SrHg(110) grown on perovskite CaSnO3(001)
functional: r2SCAN+rVV10
remark: this method failed a lab check: work of separation
ideal work of separation: 1.94 J/m²

In4Se3(010)/ZnAl2O4(100) stack
functional: r2SCAN+rVV10 with HSE06 band edges
valence-band offset (In4Se3 minus ZnAl2O4): 3.26 eV
conduction-band offset (In4Se3 minus ZnAl2O4): -2.16 eV

PtTeSe/WSSe van der Waals heterostructure
functional: r2SCAN+rVV10 with HSE06 band edges
conduction-band offset (PtTeSe minus WSSe): -1.12 eV

film of Nb(110) on Al-ended 211 MAX-type Ti2AlC(0001)
functional: r2SCAN+rVV10
ideal work of separation: 3.92 J/m²
work of adhesion Wad (at most 2γ_metal): 3.92 J/m²
wetting angle: 54.5 °
vertical distance across the interface: 2.25 angstrom

WSe2(0001)/CaGa4O7(20-1) stack
functional: r2SCAN+rVV10 with HSE06 band edges
valence-band offset (WSe2 minus CaGa4O7): 1.02 eV
conduction-band offset (WSe2 minus CaGa4O7): -2.05 eV

Cu(110) grown on YNiSb(110)
functional: r2SCAN+rVV10
d_min (film–substrate): 2.49 angstrom
interface dipole: 0.809 eV

fcc Co(111) grown on Rb2SnCl6(111)
functional: r2SCAN+rVV10
remark: this method failed a lab check: work of separation
ideal work of separation: 0.746 J/m²

IrSi(101)/TeO3(0001) interface
functional: r2SCAN+rVV10 with HSE06 band edges
remark: this method failed a lab check: a barrier's change between two metals on one substrate
p-type barrier height: 3.49 eV

LaMg3(100) grown on CdO(100)
functional: r2SCAN+rVV10
d_min (film–substrate): 1.98 angstrom

Sr3SiO5(110) grown on Si2N2O(100), coincidence cell 2
functional: r2SCAN+rVV10
d_min (film–substrate): 1.57 angstrom

YNi2(111) grown on PdCoO2(0001)
functional: r2SCAN+rVV10
ideal work of separation: 5.14 J/m²
d_min (film–substrate): 2.18 angstrom
contact potential difference Φ(YNi2) − Φ(PdCoO2): -4.12 eV

P63/mmc Ti2AlC(0001) on P42/nmc HfO2(101), fit 2
functional: r2SCAN+rVV10 with HSE06 band edges
remark: this method failed a lab check: a barrier's change between two metals on one substrate
n-type barrier height: 1.38 eV
p-type barrier height: 4.93 eV

Fd-3m C(111) on F-43m HoAuSn(110)
functional: r2SCAN+rVV10
d_min (film–substrate): 2.21 angstrom

a-ZrO2–Au3Nb interface
functional: r2SCAN
remark: a learned potential made the glass; this method failed a lab check: effective work function on HfO₂
Φm,eff: 4.50 eV

Ga2AsP(100) [zincblende (110)]/Sr3As4(010) stack
functional: r2SCAN+rVV10 with HSE06 band edges
valence-band offset (Ga2AsP minus Sr3As4): -0.281 eV
conduction-band offset (Ga2AsP minus Sr3As4): 0.348 eV

tetragonal V4MoMn (space group P4/mmm), partner: MgO(001), face: (1 1 0)
functional: r2SCAN
Wad on MgO(001) (r2SCAN): 0.96 J/m²

monoclinic Ca2(O2)F2 (space group C2/m)
functional: HSE06
calculated VBM–CBM gap: 5.85 eV

Pnma GeS(001) on I-42d SiO2(110)
functional: r2SCAN+rVV10
d_min (film–substrate): 1.87 angstrom

a-HfO2–Sn3Al interface
functional: r2SCAN with HSE06 band edges
remark: a learned potential made the glass; doubtful
p-type barrier height: 4.05 eV

In0.625Ga0.375As/AlAs0.4375Sb0.5625 heterojunction, (110) orientation, at the in-plane lattice constant of InP
functional: HSE06+SOC
conduction-band offset (AlAs0.4375Sb0.5625 minus In0.625Ga0.375As): 0.856 eV
valence-band offset (In0.625Ga0.375As minus AlAs0.4375Sb0.5625): -0.00981 eV
calculated bandgap of In0.625Ga0.375As: 0.553 eV
calculated bandgap of AlAs0.4375Sb0.5625: 1.40 eV

film of TiAl(101) on ZrO2(−111) (baddeleyite type)
functional: r2SCAN+rVV10
remark: this method failed a lab check: a work of adhesion's change between two substrates
ideal work of separation: 1.57 J/m²
work of adhesion Wad (at most 2γ_metal): 1.57 J/m²
wetting angle: 104 °

In2O3(110)/LiB3O5(100) stack
functional: r2SCAN+rVV10 with HSE06 band edges
valence-band offset (In2O3 minus LiB3O5): 1.25 eV
conduction-band offset (In2O3 minus LiB3O5): -4.57 eV

orthorhombic ZnGeN2 (space group Pna2_1)
functional: r2SCAN+rVV10
average volume per atom: 11.3 A^3/atom
lab value: volume 11.40 Å³/atom (diffraction)

Al0.125Ga0.875As/GaAs heterojunction, (110) orientation, at the in-plane lattice constant of GaAs
functional: HSE06+SOC
conduction-band offset (GaAs minus Al0.125Ga0.875As): -0.0627 eV
valence-band offset (Al0.125Ga0.875As minus GaAs): -0.0734 eV
calculated bandgap of Al0.125Ga0.875As: 1.44 eV
calculated bandgap of GaAs: 1.30 eV